DFT results

We ran r2SCAN+rVV10 on beta-N4Si3 (uniaxial ε_[0001] = -2.4%, ε_⊥ = 0) and found that its CBM effective mass is 0.67 m0. In experiments on N4Si3 (amorphous), the electron mass is 0.5 m_e (film, approximate value). We ran r2SCAN+rVV10 on CaIrIn (space group Pnma) and found that its mean atomic volume is 21.5 Å³/atom. When Al5Ni2Pt (space group Imm2) is calculated with hybrid DFT (HSE06), the mean density of states in a window of roughly ±0.2 eV centred on E_F is 0.247 states/eV per atom. We ran DFT (r2SCAN) on AgIn6Sn (space group P4/mmm) (remark: doubtful) and found that its mean density of states in a window of roughly ±0.2 eV centred on E_F is 0.447 states/eV per atom. We ran DFT-PBEsol on Cu6F8Sr (space group R-3) (biaxially strained by +2.25% in the (0001) plane, cell otherwise fixed) and found that its energy difference ΔE with respect to the unstrained lattice is 4.525 meV/atom and its mean in-plane stress σ_∥ (positive = tensile) is 3.174 GPa. We ran DFT-PBEsol on BaMn2NP (space group Cmcm) (pressure: 2.5 GPa) (remark: not the ground state) and found that its net magnetization is 0.45 μB per atom. When ordered GeMgS1.5Te0.5 (space group Cm) is calculated with PET-MAD-S 1.6 (machine-learned potential), the frequency of the lowest Γ-point optical mode (negative values denote imaginary frequencies) is 63.92 1/cm. When InNbPt (space group P-62m) is calculated with DFT (r2SCAN), the mean density of states in a window of roughly ±0.2 eV centred on E_F is 0.709 states/eV per atom. We ran SCAN on cubic CsPbCl3 (space group Pm-3m) (-1% biaxial strain in the (001) plane) and found that its CBM effective mass is 0.27 m0. When B2 RhAl (space group Pm-3m) (+1% biaxial strain in the (110) plane) is calculated with hybrid DFT (HSE06), the calculated band gap E_g is 0.00 eV. When AsPaTe (space group P4/nmm) is calculated with hybrid DFT (HSE06), the calculated band gap E_g is 0.00 eV. We ran DFT (r2SCAN) on SrMn7O12 (space group Im-3) and found that its mean atomic volume is 10.1 Å³/atom. We ran DFT (r2SCAN) on Ba3O9Ti2Zr (space group Amm2) (pressure: 6 GPa) (remark: doubtful) and found that its hole effective mass m_h* harmonically averaged over directions is 1.388 m0. We ran DFT-PBEsol on orthorhombic CaZrO3 (space group Pnma) (+2.4% biaxial strain in the (010) plane) and found that its mean atomic volume is 13.2 Å³/atom. In the lab, unstrained CaZrO3 (Pnma) shows a volume of 12.87 Å³/atom (diffraction). We ran rVV10 on MoSe2Te4Ti2 (space group P3m1) (same cell size and shape as W2MoSe2Te4) and found that its mean distance to the closest neighbouring atom is 2.711 Å and its ⟨d⟩ from the Ti site to its 6 NNs is 2.692 Å. When Sn2H7N3O2 (space group P-1) is calculated with rVV10, the formation enthalpy is -0.04 eV atom⁻¹. We ran DFT (r2SCAN) on F2NbO8Ti2V (space group Cm) and found that its mean atomic volume is 14.8 Å³/atom. We ran DD-RSH-CAM on Bi2O9Si3 (space group P6_3/m) (pressure: 6 GPa) and found that its calculated band gap E_g is 6.33 eV. When MgPt2Sc3 (space group P4/mmm) is calculated with SevenNet-0 (machine-learned potential) (remark: doubtful: it relaxed to a cell whose proportions differ from the given one's by over 8%), the single-crystal elastic constant C44 is 24.01 GPa, the Poisson's ratio (Hill) is 0.394, the longitudinal acoustic velocity (polycrystalline average) is 3.542 km/s, the polycrystalline shear wave velocity is 1.483 km/s and the Debye characteristic temperature from elastic data is 183.9 K. When N4Sc3Zr (space group Pm-3m) is calculated with LAK, the mean atomic volume is 11.8 Å³/atom. We ran SevenNet-l3i5 (machine-learned potential) on FeCoPd2 (space group Pmmm) and found that its frequency of the lowest Γ-point optical mode (negative values denote imaginary frequencies) is 78.50 1/cm. When C8H20Cu2I2N4S4 (space group P-1) (pressure: 2 GPa) is calculated with DFT (LDA), the calculated band gap E_g is 1.92 eV. We ran DFT (LDA) on Ti2MnFe (space group P4/mmm) (P4/mmm order with 33% unlike pairs) and found that its calculated band gap E_g is 0.00 eV. We ran WC on rutile O2V (space group P4_2/mnm) (AFM ↑↓↑↓) and found that its energy with respect to the calculation started from parallel spins is 64.94 meV per V atom.